DFT results

With DFT (r2SCAN), we obtain for Ge₂LaMn₆Sn₄ (space group No. 191) (remark: doubtful) an atomic volume of 19.4 Å³/atom.
With hybrid DFT (HSE06), we obtain for magnesium orthogermanate (space group No. 227) an atomic volume of 10.0 Å³/atom. Measurements on Mg2GeO4 (Fd-3m) find a volume of 10.01 Å³/atom (diffraction).
Calculations on AuIn₂Ni₅ (space group No. 139) with DFT-PBEsol yield an atomic volume of 13.4 Å³/atom.
Calculations on imiterite (Ag₂HgS₂) with DFT-PBEsol yield an atomic volume of 19.7 Å³/atom. In experiments on Ag2HgS2 (P21/c), the volume is 20.34 Å³/atom (diffraction).
Calculations on MoPdV₂ (space group No. 129) with DFT-PBEsol yield an atomic volume of 14.0 Å³/atom.
Calculations on Hf3ZnO (space group Cmcm) with DFT (r2SCAN) yield an atomic volume of 16.2 Å³/atom.
With DFT-PBEsol, we obtain for NbRu₃ (space group No. 194) an atomic volume of 14.3 Å³/atom.
Calculations on YRu2Ge2 (space group I4/mmm) with PET-OMat-S (machine-learned potential) yield an atomic volume of 17.9 Å³/atom. Experimentally, YRu2Ge2 (I4/mmm) has a volume of 17.56 Å³/atom (diffraction).
With DFT-PBEsol, we obtain for ScO2 (space group C2/m) an atomic volume of 10.4 Å³/atom.
With rev-vdW-DF2, we obtain for HfSe2 (space group R-3m) an atomic volume of 25.6 Å³/atom.
Calculations on Co₃Si (space group No. 59) with PET-OMat-S (machine-learned potential) yield an atomic volume of 10.7 Å³/atom.
With DFT-PBEsol, we obtain for AuCu₂Zn (space group No. 139) an atomic volume of 13.3 Å³/atom.
With PET-OMAD-S (machine-learned potential), we obtain for In2Ga3BAs6 (space group Pm) an atomic volume of 22.7 Å³/atom.
With DFT (r2SCAN), we obtain for LaN₂Sn₃Y₅ (space group No. 44) an atomic volume of 25.8 Å³/atom.
With PET-OMat-S (machine-learned potential), we obtain for Ge₄Mo₄Ti₃Zr (space group No. 6) an atomic volume of 16.4 Å³/atom.
Calculations on Cd5OS4 (space group I-4m2) with DFT (r2SCAN) yield an atomic volume of 23.1 Å³/atom.